GGA-PBEsol run on tetragonal UCuP2 in I4/mmm, +4.5% biaxial strain in the (001) plane, other dimensions held finished: magnetic moment = 0.44 μ_B/atom [experiment: UCuP2 (I4/mmm): net moment 0.245 μB/atom (by magnetic measurements, on a single crystal)]
GGA-PBEsol run on V5Al in C2/m, on the lattice of Cr5Al finished: calculated bandgap = 0.00 eV
r²SCAN run on rhombohedral KBe2BO3F2 in R32, started as C2 finished: atomic volume = 11.6 Å³/atom [experiment: volume 11.78 Å³/atom (diffraction)]
HSE run on CsK3S2 in Ibam finished: atomic volume = 37.0 Å³/atom
GGA-PBEsol run on monoclinic ordered RuAs1.5P0.5 in Pm finished: directionally averaged hole effective mass (harmonic mean) = 0.264 m0, VRH shear modulus G = 121.2 GPa, polycrystalline Young's modulus (Hill) = 296.2 GPa, Poisson's ratio from the Hill-averaged bulk and shear moduli = 0.222, vL (polycrystal) = 6.543 km/s
HSE run on cubic Li9NTe3 in Pm-3m finished: formation energy from the elements = -0.92 eV/atom
HSE run on hexagonal Ba2CoNiSb2 in P-6m2 finished: calculated bandgap = 0.00 eV
GGA-PBEsol run on triclinic AlSe2 in P1 (remark: doubtful: this method may have relaxed the cell to another structure than the given one) finished: bulk modulus B = 28 GPa
GGA-PBEsol run on tetragonal CoZn6Pd in P4/mmm, at 15 GPa finished: atomic volume = 11.9 Å³/atom
HSE12 run on orthorhombic V4CdO10 in Amm2 finished: highest spin moment of any atom = 0.785 Bohr magnetons
HSE06+D3(BJ) run on trigonal ordered InGaS0.5Se2.5 in P-3m1 (remark: doubtful: it includes the strain energy of another functional's geometry) finished: formation energy from the elements = -0.58 eV/atom
DFT-LDA run on trigonal HfSn4S4Se6 in P3m1 finished: directionally averaged hole effective mass (harmonic mean) = 0.643 m0
r²SCAN-L run on Mn5Fe in Amm2 (remark: doubtful: it includes the strain energy of another functional's geometry) finished: formation energy from the elements = 0.15 eV/atom
r²SCAN run on tetragonal Cs2CrClBr5 in I4mm, +1.2% biaxial strain in the (001) plane finished: out-of-plane strain ε⊥ for the (001) orientation = -1.482 %
r²SCAN+D3(BJ) run on orthorhombic C4H6I2N2Zn in Cmcm, at 4 GPa finished: longest I–X distance (X = first-shell neighbor) = 2.494 Å, volume change = -19.96 %
r²SCAN run on hexagonal Cs2AgCuTe2 in P-6m2 finished: bulk modulus B = 28 GPa
WC run on cubic MgCo6GaC2 in Fm-3m, spins ferromagnetic finished: magnetic moment = 0.07 μ_B/atom
TM run on orthorhombic Hf4CN in Cmmm finished: formation energy from the elements = -1.04 eV/atom
PET-OMAD-S (machine-learned potential) run on tetragonal CSi4 in I41/amd finished: formation energy from the elements = 0.20 eV/atom
SCAN+rVV10 run on pavonite (AgBi3S5), +3% biaxial strain in the (100) plane finished: calculated bandgap = 0.51 eV [experiment: unstrained AgBi3S5 (C2/m): band gap 0.6 eV (polycrystal, 295 K, diffuse reflectance absorption edge)]
MACE-MPA-0 (machine-learned potential) run on Mg3CuO4 in Cmmm finished: softest optical mode frequency at q = 0 (negative if unstable) = 117.2 cm-1
DFT-LDA run on rhombohedral Ca2AuO2Cl in R-3m finished: calculated bandgap = 2.76 eV
r²SCAN run on defect chalcopyrite CdAl2S4 in I-4 finished: average electron effective mass = 0.29 m0
r²SCAN0 run on tetragonal SbGaO2Se in P4mm, +0.75% biaxial strain in the (001) plane finished: calculated direct band gap = 3.545 eV, median photon energy hν for optical transitions = 6.652 eV